Computed values

1. monoclinic Rb3CdB5O10 in P21/c: r²SCAN r2SCAN gap without SOC 4.34 eV
2. trigonal KYMgCl6 in P-31c: r²SCAN r2SCAN gap without SOC 5.76 eV
3. monoclinic Y2SnF8 in C2/m: r²SCAN r2SCAN gap without SOC 5.19 eV
4. monoclinic KZn2AsH2 in P21/m: r²SCAN r2SCAN gap without SOC 2.12 eV
5. C2H12N6O8S2Zn in I-42d: r²SCAN r2SCAN gap without SOC 5.45 eV
6. orthorhombic Na2LiCdCl5 in Cmc21: r²SCAN r2SCAN gap without SOC 4.43 eV
7. cordierite (Mg2Al4Si5O18): r²SCAN r2SCAN gap without SOC 5.62 eV
8. triclinic C26H20B2Br2N4O4 in P-1: r²SCAN r2SCAN gap without SOC 1.27 eV
9. monoclinic Rb2ZrTe3 in P21/c: r²SCAN r2SCAN gap without SOC 0.53 eV
10. rhombohedral C6H38B2MgN18 in R-3: r²SCAN r2SCAN gap without SOC 5.35 eV
11. Li3PdSc3O8 in R-3m: r²SCAN r2SCAN gap without SOC 2.15 eV
12. K7SrLu2B15O30 in R32: r²SCAN r2SCAN gap without SOC 4.93 eV
13. monoclinic SrThBr6 in C2/m: r²SCAN r2SCAN gap without SOC 4.30 eV
14. triclinic ordered Sb2Se2.25S0.75 in P-1: r²SCAN r2SCAN gap without SOC 1.18 eV
15. triclinic Re4Xe3O10F14 in P-1: r²SCAN r2SCAN gap without SOC 2.07 eV
16. In3PS3 in Pmn21: r²SCAN r2SCAN gap without SOC 1.20 eV
17. tetragonal CeHfGe2O8 in I-4m2: r²SCAN r2SCAN gap without SOC 2.29 eV
18. orthorhombic CaZnOS in Pnma: r²SCAN r2SCAN gap without SOC 3.25 eV [lab value: CaZnOS (P63mc): band gap = 3.7 eV (experimental value quoted from Sambrook et al. 2007)]
19. monoclinic ZnN4H8Cl2 in C2/m: r²SCAN r2SCAN gap without SOC 5.25 eV
20. orthorhombic BaLaCuS3 in Pnma: r²SCAN r2SCAN gap without SOC 1.23 eV
21. hexagonal ordered Rb2.5Na0.5As in P63/mmc: r²SCAN r2SCAN gap without SOC 0.24 eV
22. tetragonal Ba4Hf3S10 in I4/mmm: r²SCAN r2SCAN gap without SOC 0.98 eV
23. monoclinic FrGa(SeO4)2 in C2/m: r²SCAN r2SCAN gap without SOC 3.74 eV
24. tetragonal Ag2S in P4/nmm: r²SCAN r2SCAN gap without SOC 0.71 eV [lab value: Ag2S (P21/c): band gap = 1.1 eV]